Calculated properties

At the r2SCAN+rVV10 level, Ca3AlSb3 [Pnma] shows a single-axis rms displacement u_rms (Ca, 0 K) of 0.055 Å, a single-axis rms displacement u_rms (Al, 0 K) of 0.055 Å and a single-axis rms displacement u_rms (Sb, 0 K) of 0.040 Å.

According to DFT-r2SCAN, Zn2(SeO4)(TeO3) [P21, No. 4] (remark: signs depend on the cell's orientation) has a NLO coefficient d23 of -1.34 pm/V, a NLO coefficient d22 of -0.80 pm/V, a NLO coefficient d14 of -0.31 pm/V and a NLO coefficient d16 of 0.27 pm/V.

According to r2SCAN+U, tavorite-type vanadium fluorophosphate (remark: without LO-TO splitting) has a highest optical phonon frequency at Γ of 1152 cm^-1.

According to r2SCAN+SOC, BiScSe3 [P21/m, No. 11] (remark: The undoped crystal's own electrons and holes change the coefficient by 10 μV/K or more up to 10¹⁸ per cm³ at 600 K and up to 10¹⁹ at 900 K, and the second set's often at heavier doping and lower temperature too. Those values hang on the gap, and on giving electrons and holes the same relaxation time. r2SCAN usually makes a gap too narrow. HSE06 gives these bands a gap of 0.84 eV) has a thermoelectric power of the undoped crystal at room temperature with density-of-states scattering of -314 μV K⁻¹, a thermoelectric power of the undoped crystal at 600 K with density-of-states scattering of -74 μV K⁻¹ and a thermoelectric power of the undoped crystal at 900 K with density-of-states scattering of -25 μV K⁻¹.

At the r2SCAN+U and HSE06 level, fayalite (iron orthosilicate) shows a high-frequency relative permittivity of 3.41, an ionic permittivity of 5.34, a refractive index n of 1.85, a double refraction of 0.049, a below-gap reflectance of 0.088 and an electronic dipole polarizability of 8.23 Å³ per formula unit. In the lab, it shows an electronic permittivity of 3.55 (along c, 295 K, oscillator fit to polarized infrared reflectance), a refractive index of 1.88 (fayalite, at 589 nm, mean of principal indices) and a size of the birefringence of 0.051 (fayalite, at 589 nm).

At the HSE06+SOC level, AgInS2 [Pna21] shows an intrinsic σ/τ at 900 K of 0.00028 ×10¹⁸ per Ω m s.

At the r2SCAN+rVV10 and r2SCAN level, Ca2Ga2Se2S3 [P-3m1, No. 164] shows a Fröhlich coupling constant α for electrons of 0.698, an electron polaron binding energy of 24 meV, a conduction-band polaron mass of 0.20 m0, a valence-band Fröhlich constant of 1.92, a stabilisation energy of the hole polaron of 69 meV and an average longitudinal optical (LO) phonon energy of 34 meV.

At the r2SCAN+SOC level, p-type transport in BaSrCaMgSi2O8 [P3m1, No. 156] shows a thermoelectric power at 900 K and a carrier density of 1e+18 cm⁻³ of 874 μV K⁻¹, a thermoelectric power at 900 K and a carrier density of 1e+19 cm⁻³ of 676 μV K⁻¹, a thermoelectric power at 900 K and a carrier density of 1e+20 cm⁻³ of 478 μV K⁻¹ and a thermoelectric power at 900 K and a carrier density of 1e+21 cm⁻³ of 279 μV K⁻¹.